Simulation summary

Task: estimate the r²SCAN result for NbInO3 (Fd-3m).
Answer: cell volume per atom 15 Å³/atom

Task: estimate the HSE result for WSc6O12 (R-3).
Answer: cell volume per atom 11 Å³/atom
Experimentally, it has a volume of 11.64 Å³/atom (diffraction).

Q: What does r²SCAN give for GaCu2Ca (P63/mmc)?
A: The cell volume per atom is 19 Å³/atom.

Task: estimate the r2SCAN+U result for WO3 (Fd-3m).
Answer: cell volume per atom 17 Å³/atom
In experiments on WO3 (P21/c), the volume is 13.22 Å³/atom (diffraction).

Q: What does r²SCAN give for Ti2MgSc2LiB12 (P6mm)?
A: The cell volume per atom is 9 Å³/atom.

Task: estimate the r2SCAN+rVV10 result for HgBa2SbO6 (Fm-3m).
Answer: cell volume per atom 15 Å³/atom

Task: estimate the r²SCAN result for Hf4Te3Se5 (Pm).
Answer: cell volume per atom 29 Å³/atom

Q: What does r2SCAN+rVV10 give for WCs3SbTe3 (Pnma)?
A: The cell volume per atom is 45 Å³/atom.

Task: estimate the HSE result for BeSiP2 (I-42d).
Answer: cell volume per atom 17 Å³/atom

Task: estimate the r2SCAN+rVV10 result for Ba2HfTe2Se2 (Pbam).
Answer: cell volume per atom 34 Å³/atom

Task: estimate the r²SCAN result for LiSrYH4F2 (I4mm).
Answer: cell volume per atom 13 Å³/atom

Task: estimate the r2SCAN+rVV10 result for InAlP2 (P-4m2).
Answer: cell volume per atom 23 Å³/atom